HSEsol run on ordered Hf0.25Zr0.75Se1.5Te0.5 (P3m1, #156), +1.5% (0001) biaxial strain finished: calculated band gap = 0.15 eV
HSE06 run on ilmenite-type magnesium titanate, -4.5% [0001] uniaxial strain finished: calculated band gap = 5.10 eV; vs observed: unstrained MgTiO3 (geikielite, R-3): band gap 3.7 eV
HSE06 run on zinc-blende CdSe (F-43m), -2.4% uniaxial strain along [111] finished: calculated band gap = 1.44 eV; vs observed: unstrained CdSe (zincblende, F-43m): band gap 1.67 eV
HISS run on Ru2Si (Fm-3m, #225) finished: calculated band gap = 0.00 eV
optB88-vdW run on ScLiSSe (R3m, #160) finished: calculated band gap = 1.42 eV
HSE06 run on SnGeSi (P3m1, #156) finished: calculated band gap = 0.00 eV
MN15-L run on CaSn2S3 (I4/mmm, #139) finished: calculated band gap = 0.25 eV
HSE06 run on ZrPd2Au (I4/mmm, #139), under 5 GPa finished: calculated band gap = 0.00 eV
r2SCAN run on ordered PbSe0.8Te0.2 (C2/m, #12), +1.5% strain along [001], no Poisson relaxation finished: calculated band gap = 0.71 eV
HSE06 run on CoZnSn2O6 (R3, #146) finished: calculated band gap = 2.57 eV
PBEsol run on magnesium germanium nitride (I-42d, #122) finished: calculated band gap = 2.60 eV; vs observed: MgGeN2 (Pna21): band gap 4.28 eV (film, optical transmittance)
LDA run on Sr2CdC3N6 (C2/m) finished: calculated band gap = 2.87 eV
vdW-DF3-opt2 run on InHfSb (P4/nmm, #129) finished: calculated band gap = 0.00 eV
HSE06 run on Ti3Zn2Ga (Cmmm, #65) finished: calculated band gap = 0.00 eV
evGW0@r2SCAN run on hafnium germanate (Cmmm, #65), +1% (001) biaxial strain finished: calculated band gap = 3.85 eV
HSE06 run on SrPbTe2 (R-3m, #166) finished: calculated band gap = 2.14 eV
DD-r2SCANH run on Cs2TlInTe2 (Pm, #6) finished: calculated band gap = 2.02 eV
HSE06 run on InGa4AsBi4 (R3m, #160), using the InGa4AsSb4 cell parameters finished: calculated band gap = 0.00 eV
r2SCAN+D3(BJ)-ATM run on Y2Cu2Sn (P2/m, #10) finished: calculated band gap = 0.00 eV
r2SCAN+SOC run on ordered Mg0.5Zn0.5Cu (Cmmm, #65), using the MgPd2Zn cell parameters finished: calculated band gap = 0.00 eV
LC-ωPBE run on anti-Ruddlesden-Popper Ca4Sb2O finished: calculated band gap = 5.79 eV
SCAN run on TiVMoRu (F-43m, #216), using the TiVMoCo cell parameters finished: calculated band gap = 0.00 eV
B3PW91 run on Sr4Po3S (Pm-3m, #221) finished: calculated band gap = 2.89 eV
N12 run on diiron arsenide (P4/nmm, #129) (remark: doubtful: it relaxed to a cell whose proportions differ from the given one's by over 8%) finished: calculated band gap = 0.00 eV; vs observed: band gap 0 eV (metallic, no gap)
GW (G₀W₀@r2SCAN) run on TiSi2C3 (P3m1, #156), -2% [0001] uniaxial strain finished: calculated band gap = 1.86 eV
PBE0 run on BeHgMgSe3 (Imm2) finished: calculated band gap = 2.53 eV
PBEsol run on ReRh2Al3 (P4/mmm, #123) finished: calculated band gap = 0.00 eV
HSE06 run on MgScCuPt (P4mm, #99) finished: calculated band gap = 0.00 eV
r2SCAN run on Li3Ag2AuF6 (C2/m) finished: calculated band gap = 2.15 eV
evGW0@r2SCAN run on PbTa2O6 (C2/m) finished: calculated band gap = 4.90 eV
r2SCAN run on ordered SnSe0.25Te0.75 (R-3m, #166), using the Pb4SeTe3 cell parameters finished: calculated band gap = 0.22 eV
PBEsol run on Cs2Al2As2S (C2/m, #12) finished: calculated band gap = 1.57 eV